First-principles data

| Formula | Symmetry | Case | measured | Theory | Remark | Result |
|---|---|---|---|---|---|---|
| Hf2SnS3Se3 | No. 8 | atomically thin sheet, 2 layers | - | PBE+D3(BJ) | - | mean distance to the nearest neighbour 2.590 Å; height between the outermost atoms 9.401 Å; mean spacing of the layers 6.015 Å |
| NbSTe | R3m | sheet, 1 layer | - | PBE+D3(BJ) | - | density of states within about 0.2 eV of the Fermi level 1.134 states/eV per atom |
| NbAs2(100) surface | No. 12 | 16.3 Å film | - | PET-MAD-S 1.6 (machine-learned potential) | - | surface energy 1.49 J/m² |
| Al4AsP3 | P-43m | - | - | r²SCAN+D3(BJ) | doubtful: it includes the strain energy of another functional's geometry | energy of mixing from AlAs and AlP in the F-43m structure 5.067 meV/atom |
| Nb3CoNi7 | No. 8 | - | - | PBEsol | doubtful: it includes the strain energy of another functional's geometry | formation energy -0.28 eV per atom |
| ordered AlP0.5As0.5(100) surface | No. 31 | 7.9 Å film | - | MACE-MPA-0 (machine-learned potential) | - | surface energy 0.72 J/m² |
| SnGe | F-43m | (110) surface, 6.6 Å film, hydrogen-capped | - | PBEsol | - | electron affinity 3.82 eV |
| Co4Cu3 | No. 156 | Ni at the Cu position (Ni_Cu) (site 5 of 6), 5.56% Ni | - | PBEsol | - | density of states within about 0.4 eV of the Fermi level 0.828 states/eV per atom; spin polarisation near the Fermi level -50.32 %; net spin moment of the cell 37.62 μB; largest spin moment on one atom 1.629 μB |
| Ga2NP | No. 156 | neutral native N interstitial (N_i), 36-atom cell | - | PBEsol | - | largest shift of a host atom 0.711 Å |
| TiMo6(110) surface | No. 12 | 8.6 Å film | - | PBEsol | - | work function 4.36 eV |
| KCu4S3 | No. 123 | C at the S position (C_S) (4-fold site), 1 in 12 | - | PET-OMAD-S (machine-learned potential) | - | substitution energy 4.07 eV |
| ordered W0.5Mo0.5Se2 | No. 187 | neutral native Se interstitial (Se_i), 24-atom cell | W0.5Mo0.5Se2 (monolayer, P63/mmc): optical gap 1.63 eV (monolayer, 12 K, photoluminescence) | r2SCAN | - | theoretical widest gap near the Fermi level 0.331 eV; theoretical gap between filled and empty levels 0.000 eV |
| BiSbSeTe2 | - | neutral Te vacancy (site 3 of 4) in a sheet, 20-atom cell | - | r2SCAN | doubtful | ionization potential 5.00 eV |
| PbSnSeTe(11-20) surface | No. 160 | 4.4 Å film | - | r2SCAN | - | ionization potential 4.79 eV |
| Cd2Zn3S4Se | R3m | - | - | MS2 | - | theoretical widest gap near the Fermi level 1.528 eV; theoretical gap between filled and empty levels 1.528 eV |
| zinc-blende Si0.5Ge0.5 | - | - | - | PBEsol | - | volume 21.5 Å³ per atom |
| ordered Ge1.5Sn1.5N4 | No. 174 | - | - | MACE-MPA-0 (machine-learned potential) | - | shear modulus (Hill average) 47.36 GPa; Young's modulus (Hill average) 125.7 GPa; elastic constant C11 182.8 GPa; elastic constant C12 95.09 GPa; elastic constant C13 72.04 GPa; elastic constant C33 247.5 GPa |
| ordered In0.2Ga0.8Sb | No. 8 | - | - | PBEsol | - | volume 29.8 Å³ per atom |
| W2MoSi6(001) surface | No. 21 | 6.6 Å film | - | PBE | - | work function 4.29 eV |
| K2MnV2O7 | No. 113 | Zr at the vanadium position (Zr_V), 1 in 4 | - | LAK | doubtful: it includes the strain energy of another functional's geometry | substitution energy -0.23 eV |
| W3MoS8 | P-6m2 | neutral W vacancy (site 2 of 2), 36-atom cell, from the pure elements | - | rVV10 | - | formation energy 5.15 eV |
| VPtSi | F-43m | (110) surface, 4.1 Å film | - | RPBE | - | net magnetic moment 0.38 μB per atom |
| Ga2AlNP2 | Imm2 | (100) surface, 3.6 Å film | - | revPBE | - | ionization potential 5.13 eV |
| Rb2NaFeF6 | Fm-3m | K substituting for Rb, 1 in 8 | - | r2SCAN | - | lattice constant a 8.402 Å; mean distance from the doped site to its 12 nearest neighbours 2.946 Å; change in volume per atom -0.694 % |
| PtNi2CuAl6 | No. 156 | Si at the Al position (Si_Al) (next to 6 Ni), 1 in 18 | - | LDA | - | density of states within about 0.4 eV of the Fermi level 0.213 states/eV per atom |
| WMoGeSi3 | No. 38 | - | - | PBEsol | doubtful | density of states within about 0.2 eV of the Fermi level 0.106 states/eV per atom |
| Ga2AlInO6 | No. 146 | - | - | PBE | - | formation energy -2.01 eV per atom |
| GeSn2S3Se3 | Cm | - | - | rev-vdW-DF2 | - | mean electron effective mass 0.32 electron masses |
| ordered Ge2.5Si0.5N4 | No. 216 | - | - | MACE-MPA-0 (machine-learned potential) | - | shear modulus (Hill average) 165.5 GPa; Young's modulus (Hill average) 393.6 GPa; elastic constant C11 359.5 GPa; elastic constant C12 136.8 GPa; elastic constant C44 215.9 GPa |
| Nb3SnSe6S2 | - | atomically thin sheet | - | PBEsol | doubtful: the cell and its end members may not have kept one structure | energy of mixing from Nb3SnS8 and Nb3SnSe8 as such sheets 8.707 meV/atom |
| MnFeNi2(100) surface | No. 119 | 3.6 Å film | - | r2SCAN | - | net magnetic moment 2.27 μB per atom |
| KCoMnAs2(100) surface | No. 119 | 3.8 Å film | - | PBEsol | - | mean distance to the nearest neighbour 2.480 Å; distance between the film's outermost nuclei 4.575 Å; shortest distance between two atoms 2.190 Å |